First-principles data

SPF3 (space group Pnma); LDA; calculated band gap 2.77 eV
RuCo2PdNi4 (space group P-4m2, tetragonal); SevenNet-l3i5 (machine-learned potential); energy of formation 0.08 eV/atom
SnZn4Se2Te3 (space group R3m); PET-MAD-S 1.6 (machine-learned potential) (remark: doubtful: it relaxed to a cell whose proportions differ from the given one's by over 8%); volume 29.3 Å³/atom
ordered TiNi2Al0.5Ga0.5 (space group P4/mmm, tetragonal); r2SCAN; lowest optical phonon at the zone centre (negative if imaginary) 91.12 cm⁻¹
ordered Ba2Al0.5In0.5SnBi (space group Pm, monoclinic); WC; density of states within about 0.2 eV of the Fermi level 0.152 states/eV per atom
MnRu4Si3 (space group I4/mmm, tetragonal), in the MnRu4Ge3 lattice; MACE-MPA-0 (machine-learned potential); bulk modulus 181 GPa
Cr2Fe (space group Fmmm, orthorhombic); AM05; calculated band gap 0.00 eV
Cu2NiSn (space group R3m), at 7.5 GPa; PET-OMat-S (machine-learned potential); volume 13.2 Å³/atom; vs experiment: Cu2NiSn (Fm-3m) at ambient pressure: volume 13.26 Å³/atom (diffraction)
C5FeO5 (space group C2/c, monoclinic), (001) plane strained biaxially by +2%, remaining dimensions unchanged; GW (G₀W₀@r2SCAN); calculated band gap 6.44 eV
ordered Hf0.5Ti0.5As0.5P0.5 (space group P63mc, hexagonal); OFR2; volume 17.2 Å³/atom
Au3Ag4Cu2In3 (space group P3m1, trigonal); PET-MAD-S 1.6 (machine-learned potential); volume 18.0 Å³/atom
HfZrCu2Ga2 (space group P-6m2), P-6m2 order with 25% unlike pairs; r2SCAN+rVV10 (remark: doubtful: the cells may differ in a second way, such as a distortion that only some of them made, so their differences needn't come from the stated change); energy relative to the P-6m2 order with 50% unlike pairs -12.39 meV/atom
CaH2Se2 (space group P-3m1, trigonal); rVV10; volume 22.0 Å³/atom
Cr7Ge (space group Pm-3, cubic), biaxial ε∥ = -2%, (111) plane; r2SCAN+SOC; density of states within about 0.2 eV of the Fermi level 0.764 states/eV per atom
Bi2RuFeO6 (space group P4/mmm), at 10 GPa; LDA; net moment 0.49 μB/atom
Ti3Mo13 (space group Amm2, orthorhombic); r2SCAN; density of states within about 0.4 eV of the Fermi level 0.624 states/eV per atom
AgC2N3 (space group Cmcm, orthorhombic); HSE06; mean electron mass 0.44 m_e
YRh2P2 (space group P4/nmm, tetragonal), -1% uniaxial deformation along [001]; PET-OMat-S (machine-learned potential); volume 16.1 Å³/atom
CoNi5Al (space group I4mm, tetragonal); revTPSS (remark: doubtful: it includes the strain energy of another functional's geometry); energy of formation -0.13 eV/atom
TiTaNbCo (space group F-43m, cubic); MACE-MPA-0 (machine-learned potential); volume 15.6 Å³/atom
Ga2In5As2Sb5 (space group R3m, rhombohedral), at p = 1 GPa; r2SCAN; volume 30.9 Å³/atom
cubic antiperovskite Ca3GeO (space group Pm-3m), +2% biaxial strain in the (001) plane; PET-OMAD-S (machine-learned potential); energy relative to the unstrained cell 6.838 meV/atom; mean in-plane stress, positive in tension 2.594 GPa
AgAl5 (space group P-3m1); PBEsol; density 4.142 g/cm³; mean distance to the nearest neighbour 2.808 Å; lattice constant a 2.867 Å; lattice constant c 13.67 Å; mean distance from the Ag site to its 12 nearest neighbours 2.827 Å
C6H11F6N2P (space group P21/c, monoclinic), at p = 2 GPa; r2SCAN+rVV10; volume 8.2 Å³/atom; vs experiment: C6H11F6N2P (P21/c) at ambient pressure: volume 9.88 Å³/atom (173 K, diffraction)